DFT results

Task: estimate the DD-r2SCANH result for orthorhombic BeP2O6 in Fdd2.
Answer: DD-r2SCANH minimum direct gap minus fundamental gap 0.00 eV

Task: estimate the r2SCAN result for tetragonal GdMg4Cu2Au2 in I4/mmm.
Answer: G 29 GPa and Young's modulus 77 GPa

Task: estimate the r2SCAN+rVV10 result for monoclinic KTaSe3 in C2/m (ISPIN = 1).
Answer: bulk elastic modulus 32 GPa

Task: estimate the HSE06 result for monoclinic TlS in P2_1/c.
Answer: calculated band gap 1.7 eV
Measurements on TlS (I4/mcm) find a band gap of 0.96 eV (single crystal, thermal gap from intrinsic conductivity normal to the cleavage plane).